DFT results

ordered Rb$_{0.5}$K$_{2.5}$Bi [P3m1, no. 156]
functional: r2SCAN+rVV10
volume: 45.1 Å^3/atom

CeNa3I4Br2 [C2]
functional: r2SCAN+U
volume: 37.9 Å^3/atom

NaUBr$_5$ [C2/c, no. 15]
functional: r2SCAN+U
volume: 36.6 Å^3/atom

C8H20AlNO [P-1]
functional: r2SCAN+rVV10
volume: 8.1 Å^3/atom

Mn$_5$PdS$_8$ [F$\bar{4}$3m, no. 216]
functional: DFT-r2SCAN
volume: 18.2 Å^3/atom

UTl5Se4 [C2/m]
functional: r2SCAN+rVV10
volume: 30.4 Å^3/atom

K$_4$CaPu$_3$O$_{12}$ [Im$\bar{3}$m, no. 229]
functional: DFT-r2SCAN
volume: 15.4 Å^3/atom

K$_8$HI$_4$Br$_3$ [R$\bar{3}$m, no. 166]
functional: r2SCAN+rVV10
volume: 37.7 Å^3/atom

Mo$_3$Se$_3$I [R$\bar{3}$, no. 148]
functional: DFT-r2SCAN
volume: 23.3 Å^3/atom

Ac2Fe2Ge2C [C2/m]
functional: DFT-r2SCAN
volume: 20.8 Å^3/atom

La$_3$Ir$_3$Zn$_2$ [Cmcm, no. 63]
functional: DFT-r2SCAN
volume: 22.1 Å^3/atom

Lu$_2$Co$_2$Pb [Cmmm, no. 65]
functional: DFT-r2SCAN
volume: 20.2 Å^3/atom

Ti$_4$Mo$_2$Ge$_3$C$_3$ [C2/c, no. 15]
functional: DFT-r2SCAN
volume: 13.2 Å^3/atom

potassium pyruvate [P2$_1$/c, no. 14]
functional: r2SCAN+rVV10
volume: 12.0 Å^3/atom
experimental value: volume = 12.86 Å³/atom (diffraction)

BiPaS$_3$ [P2$_1$/m, no. 11]
functional: r2SCAN+rVV10
volume: 24.6 Å^3/atom

CaYPdGa [Amm2, no. 38]
functional: DFT-r2SCAN
volume: 23.7 Å^3/atom

CsMnPO$_3$F$_3$ [P2$_1$, no. 4]
functional: r2SCAN+U
volume: 15.8 Å^3/atom
experimental value: volume = 15.68 Å³/atom (100 K, diffraction)

Mg2Ni21P6 [Fm-3m]
functional: DFT-r2SCAN
volume: 11.3 Å^3/atom

LaIn2GaBr6 [R3]
functional: r2SCAN+rVV10
volume: 35.7 Å^3/atom

RbNa2LiCl4 [Cmcm]
functional: r2SCAN+rVV10
volume: 24.0 Å^3/atom

CaThB8 [Cmmm]
functional: DFT-r2SCAN
volume: 10.6 Å^3/atom

Na2PuBr6 [Pnnm]
functional: r2SCAN+U
volume: 33.6 Å^3/atom

TiNbVMo [F$\bar{4}$3m, no. 216]
functional: DFT-r2SCAN
volume: 16.2 Å^3/atom

bradleyite (Na$_3$Mg(CO$_3$)(PO$_4$))
functional: DFT-r2SCAN
volume: 11.5 Å^3/atom
experimental value: volume = 11.58 Å³/atom (300 K, diffraction)

Ni$_2$CuAgN [P4/mmm, no. 123]
functional: DFT-r2SCAN
volume: 11.2 Å^3/atom

Y2AcS4 [Cmcm]
functional: DFT-r2SCAN
volume: 24.8 Å^3/atom

PdCuGa [C2/m]
functional: DFT-r2SCAN
volume: 13.6 Å^3/atom

La$_2$BiH$_3$ [C2/m, no. 12]
functional: DFT-r2SCAN
volume: 19.4 Å^3/atom

Y$_2$IrGa [P4/mmm, no. 123]
functional: DFT-r2SCAN
volume: 21.2 Å^3/atom

NaAuSn [Pnma, no. 62]
functional: DFT-r2SCAN
volume: 23.3 Å^3/atom
experimental value: volume = 22.83 Å³/atom (diffraction)

TlPuVO6 [C2]
functional: r2SCAN+U
volume: 18.3 Å^3/atom

Ag$_4$Ge$_2$Te$_5$ [R$\bar{3}$m, no. 166]
functional: r2SCAN+rVV10
volume: 26.9 Å^3/atom